DFT results

Q: What does r2SCAN give for NbBe₈Sn₃Si₄As₁₆ in I4̄, #82?
A: The atomic volume is 20.5 Å³/atom.

Q: What does r2SCAN+rVV10 give for PdIn₂₄As₇Se₄₈ in P1, #1?
A: The atomic volume is 27.2 Å³/atom.

In the lab, GaTe (C2/m) shows a volume of 29.94 Å³/atom (diffraction).
Q: What does vdW-DF3-opt2 give for the gallium telluride GaTe in R3̄m, #166?
A: The atomic volume is 30.6 Å³/atom.

Task: estimate the r2SCAN result for the V-Ir-Al compound VIr₂Al₈ in Immm, #71.
Answer: atomic volume 14.9 Å³/atom

Task: estimate the HSE06 result for the gadolinium bismuth nickel oxide Gd₇BiNi₈O₁₆ in C2/m, #12.
Answer: atomic volume 16.2 Å³/atom

Task: estimate the r2SCAN result for Nb₃GeN in Cmcm, #63.
Answer: atomic volume 14.5 Å³/atom

Q: What does r2SCAN give for the Ce-Ag-Sn compound Ce₃Ag₄Sn₄ in Immm, #71?
A: The atomic volume is 24.8 Å³/atom.

Task: estimate the HSE06 result for Tb(SeO₃)F in P2₁/m, #11.
Answer: atomic volume 17.0 Å³/atom

Task: estimate the r2SCAN+rVV10 result for Ga₂SiTe in I4̄2d, #122.
Answer: atomic volume 25.5 Å³/atom

Q: What does r2SCAN give for the terbium palladium germanide Tb₂Pd₅Ge₂ in P4/mmm, #123?
A: The atomic volume is 17.7 Å³/atom.

Task: estimate the r2SCAN+U result for the titanium tungsten oxide TiWO₄ in P2/m, #10.
Answer: atomic volume 11.0 Å³/atom

Task: estimate the HSE06 result for BeZnGe₂As₄ in I4̄, #82.
Answer: atomic volume 21.2 Å³/atom

Task: estimate the r2SCANh result for Sr16Ge7O29(CO3) in P1 (no spin).
Answer: atomic volume 14.7 Å³/atom

Task: estimate the r2SCAN result for the Ta-W-Re compound Ta₆W₃Re in P2₁/m, #11.
Answer: atomic volume 16.9 Å³/atom

Q: What does r2SCAN give for the barium lanthanum scandium oxide BaLa₂Sc₂O₇ in I4/mmm, #139?
A: The atomic volume is 14.5 Å³/atom.

When ErRhIn (P-62m) is measured, the volume is 20.55 Å³/atom (diffraction).
Q: What does r2SCAN give for the Er-Rh-In compound ErRhIn in P6̄2m, #189?
A: The atomic volume is 20.6 Å³/atom.

Task: estimate the rev-vdW-DF2 result for ZnSbBr in Cmcm, #63.
Answer: atomic volume 30.4 Å³/atom

Task: estimate the r2SCAN result for the titanium tantalum carbide Ti₅TaC₃ in C2/m, #12.
Answer: atomic volume 13.4 Å³/atom

In experiments on HfNiSn (F-43m), the volume is 18.77 Å³/atom (diffraction).
Q: What does r2SCAN give for HfNiSn half-Heusler?
A: The atomic volume is 18.7 Å³/atom.

Q: What does r2SCAN+U give for the rubidium thallium vanadium oxide Rb₂Tl₂V₂O₇ in P3̄m1, #164?
A: The atomic volume is 18.9 Å³/atom.

Task: estimate the r2SCAN result for Ca7InNb8F48 in P-1.
Answer: atomic volume 18.2 Å³/atom

When Li3PO4 (Pmn21) is measured, the volume is 9.72 Å³/atom (diffraction).
Q: What does HSE06 give for β-Li₃PO₄?
A: The atomic volume is 9.6 Å³/atom.

Q: What does r2SCAN+rVV10 give for BaIr2Sn2 in P4/nmm?
A: The atomic volume is 22.9 Å³/atom.

In the lab, Cs2TiGe3O9 (P63/m) shows a volume of 15.46 Å³/atom (diffraction).
Q: What does r2SCAN give for Cs₂TiGe₃O₉ in P6₃/m, #176?
A: The atomic volume is 15.7 Å³/atom.

Task: estimate the r2SCAN+U result for the iron oxide Fe₁₇O₁₈ in P1̄, #2.
Answer: atomic volume 10.3 Å³/atom

In experiments on MgPt3 (P4/mmm), the volume is 14.00 Å³/atom (diffraction).
Q: What does r2SCAN give for L12 MgPt₃?
A: The atomic volume is 15.2 Å³/atom.

Q: What does HSE06 give for the Pr-Zr-Ni-Bi compound Pr₇ZrNi₈Bi₈ in F4̄3m, #216?
A: The atomic volume is 23.7 Å³/atom.

In experiments on Pr2Mo2C3 (P21/c), the volume is 15.66 Å³/atom (diffraction).
Task: estimate the r2SCAN result for the praseodymium molybdenum carbide Pr₂Mo₂C₃ in P2₁/c, #14.
Answer: atomic volume 16.1 Å³/atom

Q: What does r2SCAN give for MgIn₂Ge₃Te₂ in C2, #5?
A: The atomic volume is 30.7 Å³/atom.

Experimentally, BiSbO4 (C2/c) has a volume of 12.86 Å³/atom (293 K, diffraction).
Task: estimate the r2SCAN result for kyawthuite (BiSbO4) in C2/c.
Answer: atomic volume 13.2 Å³/atom

Task: estimate the HSE06+D3 result for AgIn₃Sb₂Te₂ in Fmm2, #42.
Answer: atomic volume 33.0 Å³/atom

Task: estimate the r2SCAN result for the Fe-Pd compound FePd₆ in C2/m, #12.
Answer: atomic volume 14.6 Å³/atom